Simulation summary

At the DFT-HSE06 level, MnNaAsO₄ [No. 62] shows a calculated band gap Eg of 3.6 eV.
According to DFT-r2SCAN, IrRu₄Zr₅ [No. 123] has a calculated band gap Eg of 0.0 eV.
According to DFT-HSE06, TcCrSrO₆ [No. 149] has a calculated band gap Eg of 0.8 eV.
At the DFT-HSE06 level, FrAgN₂O₆ [No. 12] shows a calculated band gap Eg of 4.5 eV.
According to DFT-HSE06, RbCsBrCl [No. 216] has a calculated band gap Eg of 6.0 eV.
According to r2SCAN+U, CuLuB₅O₁₀ [No. 72] has a calculated band gap Eg of 2.7 eV.
At the DFT-HSE06 level, InYSrBr₆ [No. 163] shows a calculated band gap Eg of 3.8 eV.
According to DFT-r2SCAN, ZnAs [No. 2] has a calculated band gap Eg of 0.0 eV. In experiments on ZnAs (Pbca), the band gap is 0.9 eV (diffuse reflectance).
According to DFT-HSE06, PdFe₂Br₈ [No. 12] has a calculated band gap Eg of 2.4 eV.
According to DFT-HSE06, C₁₁H₁₀Cl₂N₄OZn [No. 43] has a calculated band gap Eg of 4.5 eV.
According to DFT-HSE06, Tc₂CaSrO₈ [No. 82] has a calculated band gap Eg of 1.6 eV.
According to DFT-r2SCAN, ZnZr₂Sb [No. 11] has a calculated band gap Eg of 0.0 eV.
At the DFT-HSE06 level, Ni(H2PO2)2·6H2O [C2/c] shows a calculated band gap Eg of 6.3 eV.
At the DFT-HSE06 level, Au₃Rb₃As₂ [No. 166] shows a calculated band gap Eg of 1.7 eV.
According to DFT-HSE06, InBeKF₆ [No. 11] has a calculated band gap Eg of 7.4 eV.
According to DFT-HSE06, FeNaF₄ [No. 14] has a calculated band gap Eg of 5.2 eV.
According to DFT-r2SCAN, CoYLa [No. 11] has a calculated band gap Eg of 0.0 eV.
At the DFT-HSE06 level, RhSc₂K₃O₆ [No. 12] shows a calculated band gap Eg of 3.9 eV.
According to DFT-HSE06, PuAc₂Tl₃Se₆ [No. 12] has a calculated band gap Eg of 2.2 eV.
According to DFT-HSE06, FeNiO₃ [No. 146] has a calculated band gap Eg of 1.6 eV.
According to DFT-HSE06, ScTe₂ [No. 12] has a calculated band gap Eg of 0.0 eV.
According to DFT-r2SCAN, RbBe2InF8 [C2/m] has a calculated band gap Eg of 6.0 eV.
At the DFT-HSE06 level, C10H7BF2N2O2 [P-1] shows a calculated band gap Eg of 3.2 eV.
At the DFT-r2SCAN level, Pu2Te4O11Cl2 [P-1] shows a calculated band gap Eg of 1.3 eV.
According to DFT-HSE06, K₃BN₂ [No. 167] has a calculated band gap Eg of 2.9 eV.
According to DFT-HSE06, UTl₂Cl₅F [No. 8] has a calculated band gap Eg of 3.4 eV.
According to DFT-HSE06, Sn₇Cu₄S₁₆ [No. 160] has a calculated band gap Eg of 0.7 eV. Measurements on Sn7Cu4S16 (rhombohedral, R-3m) find a band gap of 0.63 eV (powder, 300 K, UV-Vis diffuse reflectance).
At the DFT-HSE06 level, GaPtRhFe [No. 119] shows a calculated band gap Eg of 0.0 eV.
According to DFT-r2SCAN, SnZrLa [No. 129] has a calculated band gap Eg of 0.0 eV.
According to DFT-HSE06, Eu5Sn3S12 [Pmc21] has a calculated band gap Eg of 0.0 eV.
At the DFT-HSE06 level, Li₄I₂BrCl [No. 31] shows a calculated band gap Eg of 5.4 eV.
According to r2SCAN+rVV10, Y2Se3 [P21/m] has a calculated band gap Eg of 1.9 eV.